Computed values

BaB2S4 (space group No. 9) (+1.2% (100) biaxial strain) was studied in PBEsol, where its volume per atom equals 21.0 Å³/atom. In the lab, unstrained BaB2S4 (Cc) shows a volume of 20.99 Å³/atom (diffraction).
marcasite-type ruthenium diarsenide (+3% (001) biaxial strain) was studied in SevenNet-l3i5+D3(BJ) (machine-learned potential), where its volume per atom equals 17.3 Å³/atom. Measurements on unstrained RuAs2 (Pnnm) find a volume of 16.61 Å³/atom (diffraction).
CaCu2O4 (calcium copper oxide) (space group No. 88) (-3% (001) biaxial strain) was studied in MACE-MPA-0 (machine-learned potential), where its volume per atom equals 11.0 Å³/atom.
Within PBE, Co3Pd (space group Imm2) (spins ferromagnetic) is found to have a volume per atom of 12.2 Å³/atom.
GeSc2Se2Te2 (space group I-4m2) (at 2 GPa) was studied in MACE-MPA-0 (machine-learned potential), where its volume per atom equals 25.8 Å³/atom.
Within MACE-MPA-0 (machine-learned potential), Mg2SSe (space group P4/mmm) (+0.75% uniaxial strain along [110]) is found to have a volume per atom of 19.4 Å³/atom.
Within AM05, B2 LiAg is found to have a volume per atom of 15.1 Å³/atom. In the lab, LiAg (Pm-3m) shows a volume of 15.90 Å³/atom (diffraction).
Within PBEsol, LaRu3Si2 (lanthanum ruthenium silicide) (space group No. 191) (under an applied pressure of 12 GPa) is found to have a volume per atom of 15.4 Å³/atom. In experiments on LaRu3Si2 (P63/m) at ambient pressure, the volume is 16.55 Å³/atom (diffraction).
Within PET-OMAD-S (machine-learned potential), Al4SbP3 (space group No. 215) is found to have a volume per atom of 22.4 Å³/atom.
Within PET-OMat-S (machine-learned potential), BaZrFe4P4 (barium zirconium iron phosphide) (space group No. 12) (-1.6% (100) biaxial strain) is found to have a volume per atom of 15.2 Å³/atom.
HZO (space group No. 59) (under an applied pressure of 1.5 GPa) was studied in PET-OMAD-S+D3(BJ) (machine-learned potential), where its volume per atom equals 10.7 Å³/atom.
Within PBE+D3(BJ), TaMo2ReS8 (tantalum molybdenum rhenium sulfide) (space group No. 156) is found to have a volume per atom of 17.5 Å³/atom.
HgZnSe2 (mercury zinc selenide) (space group No. 156) was studied in PBE, where its volume per atom equals 27.0 Å³/atom.
K2S2O4ClF (space group No. 6) (under uniaxial strain of -2% in the [100] direction) was studied in PBEsol, where its volume per atom equals 20.0 Å³/atom.
Within PBE, gamma-tungsten trioxide is found to have a volume per atom of 14.4 Å³/atom. As measured, it has a volume of 13.22 Å³/atom (diffraction).
In (space group I4/mmm) was studied in r²SCAN, where its volume per atom equals 26.4 Å³/atom. As measured, In (I4/mmm) has a volume of 26.02 Å³/atom (diffraction).
Within r²SCAN, RuPd2Ir3Si3 (space group Amm2) is found to have a volume per atom of 14.2 Å³/atom.
cobalt aluminide (space group No. 187) was studied in PBEsol, where its volume per atom equals 11.9 Å³/atom.
HfTi5N6 (hafnium titanium nitride) (space group No. 2) (+2.4% (100) biaxial strain) was studied in r²SCAN, where its volume per atom equals 10.3 Å³/atom.
CoPtNi2 intermetallic (space group No. 166) was studied in vdW-DF, where its volume per atom equals 13.0 Å³/atom.
ε-dititanium nitride (space group No. 136) (under uniaxial strain of +1.5% in the [100] direction) was studied in GFN1-xTB (tight binding), where its volume per atom equals 12.1 Å³/atom. Experiment gives unstrained Ti2N (P42/mnm) a volume of 12.37 Å³/atom (diffraction).
Ti2Pt2GeSi (space group Pmn21) (-1% uniaxial strain along [010]) was studied in MACE-MPA-0 (machine-learned potential), where its volume per atom equals 15.4 Å³/atom.
InAl3NAs3 (space group Cm) (+1% biaxial strain in the (001) plane) was studied in GFN1-xTB (tight binding), where its volume per atom equals 19.6 Å³/atom.
Within LDA, PdCrO2 (palladium chromium oxide) (space group No. 12) (under uniaxial strain of -3% in the [010] direction) is found to have a volume per atom of 10.2 Å³/atom.
ZrMoN2 (zirconium molybdenum nitride) (space group No. 164) was studied in r²SCAN, where its volume per atom equals 11.1 Å³/atom.
Within PET-OMAD-S (machine-learned potential), GeHf5N8 (space group No. 216) is found to have a volume per atom of 12.5 Å³/atom.
Zr3Si3N8 (space group R3) was studied in PET-OMAD-S (machine-learned potential), where its volume per atom equals 11.6 Å³/atom.
MnFeB2 (manganese iron boride) (space group No. 11) (-0.5% (001) biaxial strain) was studied in PBEsol, where its volume per atom equals 7.9 Å³/atom.
B2 ZrRu (space group Pm-3m) was studied in RPBE, where its volume per atom equals 17.7 Å³/atom. In experiments on ZrRu (Pm-3m), the volume is 17.16 Å³/atom (diffraction).
Within PBEsol, MgHgTe2 (space group R3m) is found to have a volume per atom of 34.0 Å³/atom.
Within EAM (force field), NiCuAl intermetallic (space group No. 8) (remark: doubtful: it relaxed to a cell whose proportions differ from the given one's by over 8%) is found to have a volume per atom of 13.2 Å³/atom.
Within MACE-MPA-0 (machine-learned potential), La3AlO6 (lanthanum aluminum oxide) (space group No. 8) is found to have a volume per atom of 14.9 Å³/atom.